Calculations on a Ge$_{Al}$ center in Zr$_6$AlSn (Pm$\bar{3}$, No. 200) (1 out of 4) with r2SCAN yield a lattice constant a of 5.581 Å, an average distance from the impurity site to the 12 nearest atoms of 3.088 Å and a relative change in volume per atom of -0.494 %.
With PBEsol, we obtain for an atomically thin sheet of AlN a lattice constant a of 3.115 Å, a mean NN distance of 1.799 Å, a geometric thickness (center to center of the outermost atoms) of 0.000 Å and a N–neighbour distance averaged over the 3 closest atoms of 1.799 Å.
With PBEsol, we obtain for a Zr$_{Nb}$ center (site 3 of 3) in TaNbCN (Pm, No. 6) (1 out of 6) a lattice constant a of 4.424 Å, a b-axis length of 4.438 Å, a length of lattice vector c of 6.987 Å, an average distance from the impurity site to the 6 nearest atoms of 2.242 Å and a relative change in volume per atom of 0.939 %.
With r²SCAN+D3(BJ), we obtain for a Sn$_{Bi}$ center in orthorhombic BiSbSe$_3$ (x_Sn = 25%) a lattice constant a of 12.08 Å, a b-axis length of 4.026 Å, a length of lattice vector c of 11.40 Å, an average distance from the impurity site to the 7 nearest atoms of 3.027 Å and a relative change in volume per atom of -0.638 %.
With PBEsol, we obtain for an In$_{Al}$ center in GaAlO$_3$ (P$\bar{1}$, No. 2) (1 out of 6) a lattice constant a of 3.014 Å, a b-axis length of 5.778 Å, a length of lattice vector c of 6.267 Å, an average distance from the impurity site to the 6 nearest atoms of 2.144 Å and a relative change in volume per atom of 3.842 %.
With PBE, we obtain for a S$_{N}$ center in beta-TaNO (1 out of 8) a lattice constant a of 5.093 Å, a b-axis length of 5.137 Å, a length of lattice vector c of 5.354 Å, an average distance from the impurity site to the 4 nearest atoms of 2.363 Å and a relative change in volume per atom of 5.027 %.
With PBEsol, we obtain for Ti substituting for Ta in Ta2VC3 (C2/m) (1 in 10) a lattice constant a of 5.327 Å, a b-axis length of 9.190 Å, a length of lattice vector c of 3.072 Å, an average distance from the impurity site to the 6 nearest atoms of 2.164 Å and a relative change in volume per atom of -0.701 %.
Calculations on a S$_{N}$ center in willemite-II Si$_3$N$_4$ (I$\bar{4}$3d, No. 220) (1 out of 16) with PBEsol yield a lattice constant a of 6.553 Å, an average distance from the impurity site to the 3 nearest atoms of 2.125 Å and a relative change in volume per atom of 4.496 %.
Calculations on a P$_{S}$ center in MoSSe (P$\bar{6}$m2, No. 187) (1 out of 8) with PBE+D3(BJ) yield a lattice constant a of 3.222 Å, a length of lattice vector c of 12.14 Å, an average distance from the impurity site to the 3 nearest atoms of 2.427 Å and a relative change in volume per atom of -1.207 %.
Calculations on ordered Si$_{0.5}$Ge$_{0.5}$ (P$\bar{6}$m2, No. 187) with r2SCAN yield a lattice constant a of 3.907 Å, a length of lattice vector c of 6.451 Å, a volumetric mass density of 3.923 g/cm³, a mean NN distance of 2.380 Å and a smallest separation between two non-hydrogen atoms of 2.364 Å.
Calculations on an atomically thin sheet of MoTe$_2$ with PBE yield a lattice constant a of 3.470 Å, a b-axis length of 6.363 Å and a geometric thickness (center to center of the outermost atoms) of 4.136 Å.
With PBEsol, we obtain for a Cu$_{Ir}$ center in Ir$_2$AlSi$_2$ (P$\bar{3}$m1, No. 164) (x_Cu = 8.33%) a lattice constant a of 4.160 Å, a length of lattice vector c of 4.899 Å, an average distance from the impurity site to the 8 nearest atoms of 2.595 Å and a relative change in volume per atom of 0.255 %.
With PBEsol, we obtain for a Pb$_{Sb}$ center in NbGeSb (P4/nmm, No. 129) (1 out of 8) a lattice constant a of 3.698 Å, a length of lattice vector c of 8.217 Å, an average distance from the impurity site to the 9 nearest atoms of 3.055 Å and a relative change in volume per atom of 0.583 %.
With PBE, we obtain for Zr3Ti4N7 (Immm) a lattice constant a of 3.114 Å, a b-axis length of 4.430 Å and a length of lattice vector c of 21.85 Å.
Calculations on a Hf$_{Zr}$ center in C15 ZrMo$_2$ (1 out of 8) with PBE yield a lattice constant a of 7.606 Å, an average distance from the impurity site to the 16 nearest atoms of 3.184 Å and a relative change in volume per atom of -0.191 %.
With PBE, we obtain for Co$_2$PtPdSi$_2$ (P$\bar{4}$m2, No. 115) a lattice constant a of 3.904 Å and a length of lattice vector c of 5.460 Å.
Calculations on As substituting for Se in LiGaSSe (Pmn21) (12.5% As) with PBEsol yield a lattice constant a of 3.802 Å, a b-axis length of 8.339 Å, a length of lattice vector c of 5.473 Å, an average distance from the impurity site to the 4 nearest atoms of 2.477 Å and a relative change in volume per atom of -0.065 %.
With PBE, we obtain for ZnWO4 (P2/c) a lattice constant a of 4.738 Å, a b-axis length of 5.819 Å, a length of lattice vector c of 4.978 Å, a volumetric mass density of 7.579 g/cm³, a mean NN distance of 1.893 Å and a cell angle beta (conventional cell) of 90.88 degrees. Measurements on ZnWO4 (P2/c) find a = 4.689 Å (single crystal, 293 K, single-crystal X-ray diffraction, on the paper's own axes) and a density of 7.872 g/cm³ (sanmartinite, X-ray density).
With PBEsol, we obtain for Li$_4$MgHg$_2$Ge (R3m, No. 160) a lattice constant a of 4.566 Å and a length of lattice vector c of 22.80 Å.
Calculations on Ag substituting for Zn in ZnSnO3 (R32) (12.5% Ag) with PBE yield a lattice constant a of 5.377 Å, a length of lattice vector c of 14.48 Å, an average distance from the impurity site to the 3 nearest atoms of 2.222 Å and a relative change in volume per atom of 1.590 %.
With PBEsol, we obtain for a S$_{As}$ center (4-fold site) in Zn$_4$ZrSb$_2$As$_2$ (P4/mmm, No. 123) (x_S = 12.5%) (remark: doubtful: the k-mesh, or the interpolation on it, may be too coarse) a lattice constant a of 3.922 Å, a length of lattice vector c of 12.67 Å, an average distance from the impurity site to the 4 nearest atoms of 2.751 Å and a relative change in volume per atom of -0.508 %.
Calculations on C54-TiSi$_2$ with PBEsol yield a lattice constant a of 4.764 Å, a b-axis length of 8.179 Å, a length of lattice vector c of 8.523 Å, a volumetric mass density of 4.161 g/cm³, a mean NN distance of 2.528 Å and a separation of the closest pair of atoms of 2.521 Å. In experiments on it, a = 4.8, b = 8.27, c = 8.55 Å (quoted from Rosenkranz and Frommeyer, on the paper's own axes) and the density is 4.02 g/cm³ (C54).
With PBE, we obtain for C substituting for N (next to 3 Mo and 3 W) in TaW2Mo2N5 (P3m1) (1 in 20) a lattice constant a of 2.897 Å, a length of lattice vector c of 14.33 Å, an average distance from the impurity site to the 6 nearest atoms of 2.183 Å and a relative change in volume per atom of 0.037 %.
Calculations on L12 Ni$_3$Si with PBE yield a lattice constant a of 3.505 Å, a volumetric mass density of 7.871 g/cm³, a mean NN distance of 2.479 Å and a separation of the closest pair of atoms of 2.479 Å. Experiment gives it a = 3.5 Å (L1_2) and a density of 7.91 g/cm³ (X-ray).